DFT results

As measured, BaY2CoO5 (Pnma) has a volume of 13.78 Å³/atom (diffraction). Within r2SCAN+U, BaY2CoO5 in Immm, orthorhombic is found to have an atomic volume of 13.9 A^3/atom. Within r2SCAN+rVV10, Na2SnGeSe4 in P2/m, monoclinic is found to have an atomic volume of 23.4 A^3/atom. Within HSE06, Li6BeF8 in Fm-3m, cubic is found to have an atomic volume of 8.4 A^3/atom. calcium ferrate(IV) (CaFeO3) in Pnma, orthorhombic was studied in r2SCAN+U, where its atomic volume equals 10.7 A^3/atom. As measured, CaSO4 (Cmcm) has a volume of 12.76 Å³/atom (diffraction). CaSO4 in Cmcm (no spin) was studied in PBE, where its atomic volume equals 13.3 A^3/atom. Within r²SCAN, CsCuS2 in Cmcm (no spin) is found to have an atomic volume of 35.4 A^3/atom. Li2PbO2 in P21/m was studied in r²SCAN, where its atomic volume equals 13.8 A^3/atom. SrCu2P4 in I4/mmm, tetragonal was studied in r²SCAN, where its atomic volume equals 18.4 A^3/atom.